Calculated properties

crystal & symmetry & system & functional & atomic volume [Å3/atom] & experimental value \\
\hline
NiPrAs$_{2}$ & P2$_{1}$/m, #11 & - & GGA-PBEsol & 19.2 & - \\
YSiBr & P4/nmm, #129 & - & r²SCAN & 24.1 & - \\
Rh$_{7}$La$_{3}$Li$_{2}$ & R$\bar{3}$m, #166 & - & r²SCAN & 17.7 & - \\
Ga$_{3}$CuY$_{2}$Sr$_{2}$ & Pmm2, #25 & - & r²SCAN & 26.9 & - \\
Th2Al & I4/mcm & - & GGA-PBE & 28.2 & - \\
PdLa & Fm$\bar{3}$m, #225 & ISPIN = 1 & r²SCAN & 27.4 & - \\
KAg3S2 & C2/m & - & r²SCAN & 22.3 & - \\
Au$_{2}$Sc & I4/mmm, #139 & - & r²SCAN+rVV10 & 18.1 & - \\
PdKGe & P4/nmm, #129 & - & r²SCAN & 25.4 & - \\
SnNi$_{2}$Y$_{5}$ & I4/mcm, #140 & - & r²SCAN & 24.6 & - \\
C15 Pt$_{2}$La & - & - & GGA-PBE & 20.3 & volume 19.63 Å³/atom (diffraction) \\
Pd(IO$_3$)$_2$ & P$\bar{1}$, No. 2 & - & r²SCAN & 16.3 & Pd(IO3)2 (Pbca): volume 14.76 Å³/atom (293 K, diffraction) \\
GdCo2Ni2B & Cmm2 & - & r²SCAN & 12.3 & - \\
Cs$_{2}$TeF$_{6}$ & P31c, #159 & - & r²SCAN+rVV10 & 20.5 & - \\
Cd$_{2}$GeO$_{4}$ & Ama2, #40 & - & r²SCAN+rVV10 & 13.0 & Cd2GeO4 (Pnma): volume 13.54 Å³/atom (diffraction) \\
PdSiI4 & I-4 & - & r²SCAN+rVV10 & 35.3 & - \\